DFT results

TaSnSe4 in No. 10, neutral Sn monovacancy (V_Sn), 24-atom supercell, referenced to the pure elements; LDA (remark: doubtful: it includes the strain energy of another functional's geometry); ΔEf 2.11 eV
SmTe (samarium monotelluride) in No. 194; LDA; net magnetic moment μ 2.99 μ_B/atom
Si2SnGe in No. 6; PBE; energy of mixing ΔE_mix (reference states: SiGe and SiSn, both in space group Pm) -6.980 meV/atom
L12 LaPd3 in Pm-3m; r2SCAN; unit cell dimension a 4.203 Å; vs experiment: a = 4.226 Å (295 K)
LaY4N5 in No. 166, (11-20) slab, film 7.0 angstroms in thickness; PET-OMAD-S (machine-learned potential); specific surface energy 1.81 J/m^2
L12 yttrium trialuminide in No. 221; PBEsol; unit cell dimension a 4.221 Å
GaN (gallium nitride), thin (110)-oriented layer, about 8 Å thick, with indium in place of the outermost gallium; r2SCAN; calculated minimum direct band gap 0.283 eV
TiTaNbC3 in No. 44, (010) slab, film 6.7 angstroms in thickness; rev-vdW-DF2; electron work function 3.77 eV
IrIn2 in No. 70, (010) slab, film 10.0 angstroms in thickness; LDA; electron work function 4.58 eV
HfRh3 in No. 221, Ta atom occupying a Hf lattice site (Ta_Hf), substituted fraction x = 1/8; PBE; density of electronic states g(E) within roughly 0.4 eV on either side of the Fermi level 0.877 states/eV per atom
Sc3In2N5 in Immm; PW91; calculated energy gap 1.02 eV
Hf4NbC5 in I4/mmm, (110) surface, 9.1 Å film; r2SCAN; electron work function 3.75 eV
CdZn2S3 in No. 156, As atom occupying a S lattice site (As_S) (next to 1 Cd and 3 Zn), 8.33% As doping; LDA (remark: doubtful: the moment doesn't fit the electron count, so bands are partly filled on this k-mesh); total spin magnetic moment of the cell 0.555 μB; max. atomic spin moment ms 0.225 μB
CuAgBr2 in No. 115, neutral Ag monovacancy (V_Ag), 32-atom supercell, referenced to the pure elements; PW91 (remark: doubtful: it includes the strain energy of another functional's geometry); ΔEf -0.39 eV
fcc palladium; PBEsol; mean atomic volume 14.6 Å3/atom; vs experiment: volume 14.71 Å³/atom (diffraction)
Al7P2As5 in No. 160; PBE; calculated widest band gap in the vicinity of the Fermi level 1.407 eV; calculated energy gap between occupied and unoccupied states 1.407 eV
TaSi2 (tantalum disilicide) in No. 139, (001) slab, film 4.1 angstroms in thickness; PBE (remark: doubtful: it includes the strain energy of another functional's geometry); specific surface energy 2.04 J/m^2
GeSi2N4 in Pm, neutral Ge vacancy (site 2 of 2), 28-atom cell; PBEsol; total spin magnetic moment of the cell 3.995 μB; max. atomic spin moment ms 0.636 μB
Y2SSe2 in No. 187, neutral Y monovacancy (V_Y) (6-fold site), -1% biaxial strain in the (0001) plane of the ordered structure, 35-atom supercell; PBEsol; mean radial displacement of the defect's first coordination shell (positive outward) 0.536 Å; maximum atomic displacement in the host lattice 0.601 Å
YNbSe4 in No. 10, nanosheet, 1L nanosheet; PBE+D3(BJ); electron work function 5.68 eV
InAl3As4 in Cm, (010) surface, 6.1 Å film; PBEsol; conduction band minimum below the vacuum level 4.98 eV
LiGe2N3 in No. 36, In atom occupying a Ge lattice site (In_Ge), substituted fraction x = 1/12; r2SCAN; unit cell dimension a 9.634 Å; cell parameter along the b axis 5.569 Å; cell length c 5.090 Å; avg. dopant–NN distance (4 neighbors) 2.090 Å; ΔV/V (per-atom volumes) 2.881 %
Ni3Al4 in No. 12, (001) slab, film 6.2 angstroms in thickness; PBEsol; specific surface energy 2.35 J/m^2
Zr3Ag in No. 123, Cd atom occupying an Ag lattice site (Cd_Ag), biaxial ε∥ = -1% on (001), doping level 1/8; r2SCAN (remark: doubtful: it includes the strain energy of another functional's geometry); energy of substitution -0.50 eV
AgTiGe, (10-10) film, about 12 Å thick (on the ordered crystal's own axes), with Tl for the outermost Ag; PBE; density of electronic states g(E) within roughly 0.2 eV on either side of the Fermi level 0.890 states/eV per atom; electron spin polarization in an energy window around EF -1.08 %; max. atomic spin moment ms 0.082 μB
Sb4SeS3I4 in Pm; HSE06@PBE; calculated energy gap 2.05 eV
W2MoSi6 in No. 21, neutral antisite Si on the W sublattice (Si_W), 36-atom supercell, referenced to the pure elements; r2SCAN; ΔEf 5.00 eV
Ge2SiCN4O2 in No. 1; SevenNet-l3i5 (machine-learned potential); mean atomic volume 11.5 Å3/atom
Cu3AgI4 in No. 215; PBEsol; birefringence Δn (ne − no) 0.000
ScGaO3 in No. 161, Hg atom occupying a Ga lattice site (Hg_Ga), substituted fraction x = 1/8; rSCAN; calculated widest band gap in the vicinity of the Fermi level 2.930 eV; calculated energy gap between occupied and unoccupied states 0.000 eV
Fe3Ge2 in P-6m2, (11-20) surface, 3.9 Å film; LDA; net magnetic moment μ 1.32 μ_B/atom
Janus PtSSe in No. 156, nanosheet, 1L nanosheet; rev-vdW-DF2 (remark: doubtful); E_vac − E_VBM 6.53 eV